MgHfPtZn in P4₂/mmc (under biaxial strain of +3.6% in the (001) plane, other dimensions fixed) was studied in HSEsol+SOC, where its computed band gap E_g equals 0.00 eV.
Within DFT-r2SCAN, Sb₂STe₂ in Cm (under an applied pressure of 1.5 GPa) is found to have a computed band gap E_g of 0.46 eV.
Within DFT-PBEsol, Nb₂Ni in Fmmm (Fmmm configuration) is found to have a computed band gap E_g of 0.00 eV.
Co4NiAl3 in P4mm was studied in WC, where its computed band gap E_g equals 0.00 eV.
Cu6CoNi in P-6m2 was studied in DFT-PBEsol, where its computed band gap E_g equals 0.00 eV.
As measured, CdTe (zincblende, F-43m) has a band gap of 1.43 eV (298 K). Within ωB97X, cinnabar CdTe in P3121 (remark: doubtful) is found to have a computed band gap E_g of 5.47 eV.
C3H9ClGe in P21/m (at 4 GPa) was studied in HSE06+D3, where its computed band gap E_g equals 7.07 eV.
Pb₂Al₂O₅ in Immm was studied in DFT-HSE06, where its computed band gap E_g equals 3.00 eV.
Experiment gives Pb2BO3Br (P321) a band gap of 3.33 eV (UV absorption edge). Within DFT-HSE06, Pb₂BO₃Br in P321 is found to have a computed band gap E_g of 4.31 eV.
Sc₃TeS₂ in P3̄m1 was studied in optPBE-vdW, where its computed band gap E_g equals 0.00 eV.
Within DFT-PBEsol, Nb2Mn3Al in Cmmm is found to have a computed band gap E_g of 0.00 eV.
Within PBE0@PBE, ordered AlP₀.₅As₀.₅ in P4̄m2 (in the unit cell of Ga₂PAs) is found to have a computed band gap E_g of 2.75 eV.